First-principles data

According to PBEsol, As$_2$Na$_2$OTi$_2$ (space group I4/mmm) has a formation energy per atom of -1.28 eV/atom.
According to RPA, Fe$_2$SnV (space group Fm$\bar{3}$m) (geometry: r2SCAN) (remark: from white Sn) has a formation energy per atom of -0.05 eV/atom.
As measured, BaSe (Fm-3m) has a formation enthalpy of -89 kcal/mol (298.15 K). At the r²SCAN level, rock-salt BaSe (space group Fm$\bar{3}$m) shows a formation energy per atom of -2.39 eV/atom.
Experimentally, Co2Si (Pnma) has a formation enthalpy of -28 kcal/mol (298 K). According to PBEsol, Co$_2$Si (space group Pnma) has a formation energy per atom of -0.54 eV/atom.
At the RPBE level, CuHgO$_6$Se$_2$ (space group P2$_1$/c) (remark: it relaxed far from the starting structure) shows a formation energy per atom of -0.54 eV/atom.
At the HSE06 level, Ga$_2$GeS$_6$Sn (space group Fdd2) shows a formation energy per atom of -0.56 eV/atom.
Experimentally, NaNbO3 (Pbcm) has a formation enthalpy of -1299 kJ/mol (orthorhombic perovskite, powder, 298 K, oxide melt solution calorimetry with thermochemical cycle). According to PBEsol, antiferroelectric orthorhombic NaNbO$_3$ (space group Pbcm) has a formation energy per atom of -2.56 eV/atom.
When Br3Mo (phase not stated) is measured, the formation enthalpy is -283.7 kJ/mol, or -0.7351 eV/atom (298.15 K, equilibrium measurements). At the r²SCANh level, Br$_3$Mo (space group Pmmn) shows a formation energy per atom of -0.88 eV/atom.
At the PBE+U level, Pb2VO2(SeO3)2Cl (space group P21) shows a formation energy per atom of -1.57 eV/atom.
At the PBE0 level, cubic perovskite BaF$_3$Li shows a formation energy per atom of -3.65 eV/atom.
According to vdW-DF2, PrB6 (space group Pm-3m) has a formation energy per atom of -0.48 eV/atom.
Experimentally, ILiO3 (P63) has a formation enthalpy of -120.31 kcal/mol (298 K). At the B3LYP level, hexagonal ILiO$_3$ shows a formation energy per atom of -0.91 eV/atom.
When CdP2Sn (I-42d) is measured, the formation enthalpy is -89.8 kJ/mol. At the LAK level, chalcopyrite CdP$_2$Sn (space group I$\bar{4}$2d) shows a formation energy per atom of -0.22 eV/atom.
At the r²SCAN level, BiCdClO$_2$ (space group P2$_1$/m) shows a formation energy per atom of -1.38 eV/atom.
According to r²SCANh, IrSnZr (space group P$\bar{6}$2c) has a formation energy per atom of -0.91 eV/atom.
When AgF (Fm-3m) is measured, the formation enthalpy is -50 kcal/mol, or -1.08 eV/atom. According to r²SCAN, NaCl-type AgF has a formation energy per atom of -1.12 eV/atom.
Measurements on Na2O3S (P-3) find a formation enthalpy of -1100.8 kJ/mol (298 K). According to RPBE, Na$_2$O$_3$S (space group P$\bar{3}$) has a formation energy per atom of -1.54 eV/atom.
At the PBE level, Rb4Ge(P2S6)2 (space group C2/c) shows a formation energy per atom of -0.69 eV/atom.
In experiments on LiBH4 (Pnma), the formation enthalpy is -190.8 kJ/mol (298 K). According to HSE06, LiBH4 (space group Pnma) has a formation energy per atom of -0.36 eV/atom.
According to vdW-DF3-opt2, BLi$_2$Pd$_3$ (space group P4$_3$32) has a formation energy per atom of -0.45 eV/atom.
In experiments on O2Zr (P21/c), the formation enthalpy is -262.3 kcal/mol, or -3.791 eV/atom (monoclinic, 298 K). At the revPBE level, monoclinic O$_2$Zr shows a formation energy per atom of -3.25 eV/atom.
At the BLYP level, PbHfO3 (space group Pbam) shows a formation energy per atom of -2.63 eV/atom.
At the optB86b-vdW level, MoO$_7$SeZn$_2$ (space group P2$_1$) shows a formation energy per atom of -1.58 eV/atom.
When O29W10 (P2/m) is measured, the formation enthalpy is -16200 kJ/mol for W20O58 (monoclinic). According to r²SCAN0, Magnéli phase O$_{29}$W$_{10}$ has a formation energy per atom of -2.20 eV/atom.
According to r²SCAN+rVV10, YVO4 (space group I41/amd) has a formation energy per atom of -3.33 eV/atom.
Experiment gives AlCo (Pm-3m) a formation enthalpy of -26.4 kcal/mol (CsCl type). At the revTPSS level, B2 AlCo (space group Pm$\bar{3}$m) shows a formation energy per atom of -0.59 eV/atom.
When CuGaSe2 (I-42d) is measured, the formation enthalpy is -316.6 kJ/mol. At the PBEsol level, chalcopyrite CuGaSe2 (space group I-42d) shows a formation energy per atom of -0.46 eV/atom.
Experimentally, O3SrZr (Pnma) has a formation enthalpy of -1767.3 kJ/mol (298 K). At the PBEsol level, orthorhombic perovskite O$_3$SrZr (space group Pnma) shows a formation energy per atom of -3.39 eV/atom.
At the r²SCAN+rVV10 level, Cu$_2$S$_4$SnTl$_2$ (space group Ibam) shows a formation energy per atom of -0.41 eV/atom.
At the vdW-DF2 level, AsNaS$_2$ (space group P2$_1$/c) shows a formation energy per atom of -0.73 eV/atom.
As measured, FeSi2 (Cmce) has a formation enthalpy of -81.9 kJ/mol. According to RPBE, FeSi$_2$ (space group Cmce) has a formation energy per atom of -0.39 eV/atom.
In the lab, Cl2Pb (Pnma) shows a formation enthalpy of -85.9 kcal/mol (single crystal, 298 K, emf). At the MACE-MPA-0 (a learned potential that was trained on PBE), at its own relaxed structure and not DFT's level, cotunnite (Cl$_2$Pb) shows a formation energy per atom of -1.15 eV/atom.